First-principles data

crystal  symmetry  system  theory  remark  result  measured
norsethite MgBaC2O6  R-3m, #166  -  DFT (PBE)  -  volume 13 Å³/atom  volume = 12.21 Å³/atom (diffraction)
hexagonal HfO2  P6_422, #181  at 2 GPa  HSE06@PBE  -  calculated smallest direct gap 6.330 eV  HfO2 (monoclinic, P21/c) at ambient pressure: smallest direct gap = 5.61 eV (powder, 300 K, diffuse reflectance)
monoclinic MoWTaP3  Cm, #8  -3% biaxial strain in the (100) plane, other dimensions held  DFT (PBE)  -  density of states within about 0.2 eV of the Fermi level 0.459 states/eV per atom; energy relative to the unstrained cell 46.54 meV/atom; mean in-plane stress, positive in tension -17.63 GPa  -
LaAgW2O8  C2/m  -3% biaxial strain in the (001) plane  DFT (PBEsol)  -  volume 13 Å³/atom  -
trigonal Mg3HgS2Se2  P3m1, #156  -3% biaxial strain in the (11-20) plane, other dimensions held  MACE-MPA-0 (machine-learned potential)  -  energy relative to the unstrained cell 16.70 meV/atom; mean in-plane stress, positive in tension -3.608 GPa  -
rutile (TiO2)  -  at 7.5 GPa  Buckingham (force field)  -  volume 10 Å³/atom  TiO2 (P42/mnm) at ambient pressure: volume = 10.38 Å³/atom (diffraction)
GeSi2O6  C222  at 12 GPa  DFT (PBEsol)  -  volume 13 Å³/atom  -
LiTaF3  R-3  -  PBE+U  doubtful  hole mass (harmonic mean over directions) 0.216 m_e  -
orthorhombic PbBeSeS  Pmm2, #25  -  DFT (LDA)  -  volume 23 Å³/atom  -
orthorhombic PbGe7  Pmm2, #25  -  GFN1-xTB (tight binding)  -  elastic Debye temperature 245.1 K  -
ScOF  R-3m  -  DFT (PBEsol)  -  volume 11 Å³/atom  ScOF (P21/c): volume = 11.46 Å³/atom (diffraction)
tetragonal WMgSr2O6  -  +1% uniaxial strain along [001], other dimensions held  DFT (LDA)  doubtful  hole mass (harmonic mean over directions) 1.982 m_e  -